1. GdPd₃ (Pm-3m): PBEsol lattice constant a 4.073 Å; vs observed: a = 4.092 Å (cubic AuCu3 type, 300 K, powder X-ray diffraction)
2. MnI₂ (P-3m1): PBE+D3 (remark: D3 may have made this false) volume 31.9 Å³ per atom
3. 1T-HfTe2 (P-3m1): BEEF-vdW longitudinal speed of sound 2.23 km/s, transverse speed of sound 1.40 km/s, Debye temperature 133 K
4. C15 ZrFe₂ (Fd-3m): LDA volume 13.1 Å³ per atom; vs observed: volume = 14.83 Å³/atom (diffraction)
5. alpha-quartz-type GaAsO₄ (P3₁21): PBE formation energy -1.47 eV per atom; vs observed: formation enthalpy = -240.6 kcal/mol, or -1.739 eV/atom (298 K)
6. rock-salt YS (Fm-3m): B3LYP volume 21.7 Å³ per atom; vs observed: volume = 20.65 Å³/atom (diffraction)
7. C14 ScFe₂: optB86b-vdW magnetic moment 0.84 μB per atom; vs observed: net moment = 0.773 μB/atom (at 4 K, from magnetisation isotherms, on a powder)
8. alpha-WB (I41/amd): PBE0 volume 10.3 Å³ per atom; vs observed: volume = 10.27 Å³/atom (diffraction)
9. B1 YbTe: vdW-DF3-opt2 isotropic shear modulus 30.4 GPa, isotropic Young's modulus 73.8 GPa, isotropic Poisson's ratio 0.213, elastic constant C11 118 GPa, elastic constant C12 5.4 GPa, elastic constant C13 5.4 GPa
10. CrP4 (C2/c): revTPSS formation energy -0.29 eV per atom
11. Cr2AlC MAX phase (P63/mmc): PBE+D3 formation energy -0.20 eV per atom
12. hexagonal PtPb: rev-vdW-DF2 lattice constant a 4.349 Å, lattice constant c 5.532 Å; vs observed: a = 4.258, c = 5.467 Å (anti-NiAs type, 298 K)
13. M'-YTaO₄ (P2/c), using the r²SCAN-relaxed structure: PBE0 calculated band gap 6.48 eV; vs observed: optical gap = 5.1 eV (at an unstated temperature, from absorption and luminescence, on a powder)
14. delta-AlO(OH) (Pmn2₁): MS2 volume 7.1 Å³ per atom; vs observed: volume = 7.05 Å³/atom (diffraction)
15. GdCd₄O(BO₃)₃ (Cm): r2SCAN+rVV10 lattice constant a 7.906 Å, lattice constant b 15.638 Å, lattice constant c 3.515 Å, cell angle β 99.96 degrees
16. rock-salt BaSe: BEEF-vdW TO phonon at Γ 99.0 cm⁻¹; vs observed: zone-centre TO phonon = 100 cm⁻¹
17. monoclinic Ga₂Se₃, using the r²SCAN-relaxed structure: QSGW with the vertex calculated band gap 2.63 eV; vs observed: band gap = 1.98 eV (β, 300 K, electrical)
18. Pb₂Nb₂O₃(SeO₃)₄ (C2/c): PBE+D3 volume 15.8 Å³ per atom; vs observed: volume = 15.45 Å³/atom (293 K, diffraction)
19. hauerite (MnS₂) (Pa-3): PBE+D3 elastic constant C33 377 GPa, elastic constant C44 83.2 GPa, elastic constant C66 83.2 GPa
20. Ca2ZnSi2O7 (P-421m): BLYP static dielectric constant 13.7; vs observed: static permittivity = 11 (polycrystal, microwave measurement)
21. L12 ZrRh₃: r2SCAN+D4 elastic constant C33 353 GPa, elastic constant C44 156 GPa, elastic constant C66 156 GPa
22. AgTaO₃ (R3c): r2SCAN calculated least direct gap 2.43 eV
23. HgSb4S8 (C2/c): HSE06+D3 lattice constant a 20.939 Å, lattice constant b 3.889 Å, lattice constant c 29.900 Å, cell angle β 104.28 degrees
24. Pb2O3 (P21/c), on the r2SCAN structure: G0W0@HSE06 calculated least direct gap 2.64 eV
25. Na₂O (Fm-3m): PBE lattice constant a 5.596 Å; vs observed: a = 5.55 Å (fluorite, X-ray diffraction)
26. antifluorite Mg₂Sn (Fm-3m): r2SCAN+D4 isotropic shear modulus 37.2 GPa, isotropic Young's modulus 88.5 GPa, isotropic Poisson's ratio 0.188, elastic constant C11 90.3 GPa, elastic constant C12 25.8 GPa, elastic constant C13 25.8 GPa; vs observed: shear modulus = 34.2 GPa (Voigt average from measured stiffnesses), C11 = 82.4 GPa (sound velocities), C12 = 20.8 GPa
27. blue vitriol (CuSO₄·5H₂O), based on the r²SCAN-rVV10 crystal structure: HSE06 calculated band gap 4.57 eV
28. cubic V₃Si: r2SCAN+D3 volume 12.6 Å³ per atom; vs observed: volume = 13.03 Å³/atom (diffraction)
29. C15 LaPt₂ (Fd-3m): MACE-MPA-0 (a learned potential that was trained on PBE), at its own relaxed structure and not DFT's volume 20.3 Å³ per atom; vs observed: volume = 19.63 Å³/atom (diffraction)
30. HgIn2S4 (Fd-3m): HSE06 lattice constant a 10.921 Å; vs observed: a = 10.812 Å
31. ilmenite-type NiTiO₃: PBE+U (remark: the highest polar mode's) TO phonon at Γ 665 cm⁻¹
32. Bi₃O₄Cl (C2/c): r2SCAN calculated least direct gap 3.08 eV